Computed values

According to PBEsol, tetragonal Ga2AlN3 (space group I-4m2) (-2.25% biaxial strain in (110), no Poisson relaxation) has an energy relative to the unstrained cell of 16.74 meV/atom and a mean in-plane stress, positive in tension of -10.59 GPa.

At the MACE-MPA-0 (machine-learned potential) level, tetragonal LiAgSO4 (space group I-4) shows an energy of formation of -1.54 eV per atom.

According to MACE-MPA-0 (machine-learned potential), monoclinic In4SnO8 (space group C2/m) has an energy of formation of -1.70 eV per atom.

According to MS2, In3Ga5Sb8 (space group I-4m2) has an energy of mixing from InSb and GaSb in the F-43m structure of 18.27 meV/atom.

At the r2SCAN+D3(BJ) level, 2H-WS2 (space group P63/mmc) (+2.25% shear strain between [11-20] and [0001]) (remark: without LO-TO splitting) shows a top optical phonon of 445 cm⁻¹. When unstrained WS2 (P63/mmc) is measured, the highest zone-centre phonon is 438.3 cm⁻¹ (powder, 300 K, infrared reflectance).

According to HISS, AcLuTe3 (space group Cmcm) has a mean electron mass of 0.44 electron masses.

At the vdW-DF2 level, Na2PdF6 (space group P-3m1) shows an energy of formation of -2.22 eV per atom.

According to r2SCAN+D3(BJ)-ATM, monoclinic Li4TiSnN4 (space group C2/m) has a mean electronic relative permittivity of 7.404 and a long-wavelength refractive index (mean over directions) of 2.721.

At the r2SCAN level, trigonal InGaAlAs3 (space group P3m1) shows a lattice constant a of 4.109 Å, a lattice constant c of 10.11 Å, a density of 4.900 g/cm³ and a mean distance to the nearest neighbour of 2.482 Å.

According to r2SCANh, tetragonal ordered In0.4Al0.6As (space group I-4m2) (pressurized to 3 GPa) has a calculated band gap of 2.13 eV.

According to LDA, rhombohedral graphite (C) (space group R-3m) (+2% uniaxial strain along [11-20]) has a lowest optical phonon at the zone centre (negative if imaginary) of 882.0 cm⁻¹.

At the vdW-DF3-opt1 level, cubic Nb3W (space group Pm-3n) shows a calculated band gap of 0.00 eV.

At the HSE06+BSE level, monoclinic SrO2 (space group C2/c) (pressurized to 10 GPa) shows a binding energy of the lowest direct exciton of 1.559 eV and a refractive index at 589 nm with excitons of 1.895.

At the rMS-RPBEl level, Be2TeO (space group P-4m2) shows a density of states within about 0.4 eV of the Fermi level of 0.127 states/eV per atom.

According to rSCAN, Mg2ScZrAu2Cu2 (space group P-4m2) (remark: doubtful: it includes the strain energy of another functional's geometry) has an energy of formation of -0.46 eV per atom.

According to HSE06, Rb2PdS2 (space group Immm) (+1% uniaxial strain along [100], other dimensions held) has a calculated smallest direct gap of 2.758 eV.

At the TASK level, Cs2Rb2Li2BiSb (space group Pm) (remark: doubtful) shows a hole mass (harmonic mean over directions) of 2.870 m_e.

According to rVV10, Hf2Se4BrCl3 (space group P1) has a bulk modulus of 28 GPa.

At the r2SCAN level, ilmenite-type NiTiO3 (uniaxial strain ∥ [0001]: -1%) (remark: not the ground state; without LO-TO splitting) shows a top optical phonon of 697 cm⁻¹. In the lab, unstrained NiTiO3 (R-3) shows a highest zone-centre phonon of 705 cm⁻¹ (powder, Raman spectroscopy).

At the r2SCAN level, hexagonal FeNi5 (space group P-6m2) (remark: without LO-TO splitting) shows a top optical phonon of 300 cm⁻¹.

According to TASK, rhombohedral NaO3At (space group R3c) has a calculated band gap of 2.72 eV.

At the WC level, cubic YZr3N4 (space group Pm-3m) shows a volume of 12.3 Å³ per atom.

According to PET-OMat-S (machine-learned potential), rhombohedral Ba2CuZn (space group R3m) has an energy of formation of -0.13 eV per atom.

At the HISS level, cubic YZrCu2 (space group Fm-3m) (remark: doubtful) shows a shear modulus (Hill average) of 34.90 GPa, a Young's modulus (Hill average) of 92.24 GPa, an elastic constant C11 of 127.9 GPa, an elastic constant C12 of 65.38 GPa, an elastic constant C44 of 37.55 GPa and a Poisson's ratio (Hill average) of 0.322.

At the r2SCAN level, Hf2SnGeO8 (space group Cmmm) shows a hole mass (harmonic mean over directions) of 1.738 m_e, a shear modulus (Hill average) of 115.4 GPa, a Young's modulus (Hill average) of 296.6 GPa, a Poisson's ratio (Hill average) of 0.285 and a longitudinal speed of sound in a polycrystal of 6.887 km/s.

At the GLLB-SC level, HfZrO4 (space group I-4m2) (-1.5% biaxial strain in the (001) plane) shows a calculated band gap of 7.44 eV.

According to PBEsol, orthorhombic SrScPt2Ga4 (space group Amm2) has a lowest optical phonon at the zone centre (negative if imaginary) of 61.83 cm⁻¹, an electron-phonon coupling constant λ of 0.580 and an electrons' mean free path at 300 K of 4.078 nm.

According to PBEsol, monoclinic Cs2KRbAg2P2 (space group Pm) has an energy of formation of -0.32 eV per atom.

According to LDA, YBiS2Se (space group P2/m) (remark: doubtful: it includes the strain energy of another functional's geometry) has an energy of formation of -1.21 eV per atom.

According to WC, tetragonal PbTe2 (space group I4/mcm) (shear strain of +6.75% between the [110] and [001] directions) has a density of states within about 0.2 eV of the Fermi level of 0.143 states/eV per atom.

At the r2SCAN level, monoclinic In2GaAlSb4 (space group Cm) shows a lattice constant a of 14.93 Å, a lattice constant b of 4.495 Å, a lattice constant c of 7.776 Å, a density of 5.258 g/cm³, a mean distance to the nearest neighbour of 2.707 Å and a β of the conventional cell of 100.1 °.

At the PET-OMAD-S (machine-learned potential) level, hexagonal Mo3GaC2 (space group P63/mmc) shows a volume of 12.0 Å³ per atom.